Compound, Symmetry, Functional, Remark, Volume [Å³/atom], lab value
Ba4Li3AgCu4As8, I-42m, HSE06 hybrid DFT, -, 21.1, -
As4PdPt3Zr3, Cm, HSE06 hybrid DFT, -, 20.4, -
Au3Cu, P63/mmc, DFT (PBEsol), -, 15.7, Au3Cu (Pm-3m): volume = 17.07 Å³/atom (diffraction)
La8P4SeS2, C2/m, r2SCAN+D4, -, 28.6, -
BaCu2O3, P2/m, DFT (PBEsol), doubtful: it relaxed to a cell whose proportions differ from the given one's by over 8%, 14.6, -
LaO12Sb2Sn2Y, P31m, r2SCAN meta-GGA, -, 13.9, -
AsTiZr, I4/mmm, HSE06 hybrid DFT, -, 17.5, -
NbTa8, I4/mmm, BEEF-vdW, -, 18.3, -
Co3PdV12, Fm-3, DFT (PBEsol), -, 12.4, -
MoCoNi2, I4/mmm, EAM (force field), -, 12.0, -
CeRuSn, C2/m, PET-OMat-S (machine-learned potential), -, 23.0, -
MoS4Ta, Pc, rVV10, -, 19.1, -
Cu4GeS4SiTe4Zn2, Amm2, PET-MAD-S 1.6 (machine-learned potential), -, 22.3, -
BeCMg, F-43m, r2SCAN+D3(BJ), -, 9.8, -
Bi2O6PbSn, R3, vdW-DF, -, 17.4, -
Sc2Rh4InAl, P4/mmm, PET-OMAD-S (machine-learned potential), -, 15.3, -
Ga4In2S3Te3, Cm, rev-vdW-DF2, -, 27.1, -
CaSi4Sr, I-4m2, r2SCAN meta-GGA, -, 21.6, -
NiCuSb2, P-3m1, MACE-MPA-0 (machine-learned potential), -, 18.7, volume = 18.26 Å³/atom (diffraction)
Al6CN5Ti12, P-31m, rMS-RPBEl, -, 13.4, -
MoS6WZr, Cm, HSE06+D3, -, 19.3, -
CuP2, P21/c, r2SCAN meta-GGA, -, 15.9, volume = 16.14 Å³/atom (diffraction)
Au3S4Ta, P-43m, PET-OMat-S (machine-learned potential), -, 27.4, -
Al2In2SSe3, Pm, PBEsol+D3(BJ), -, 25.0, -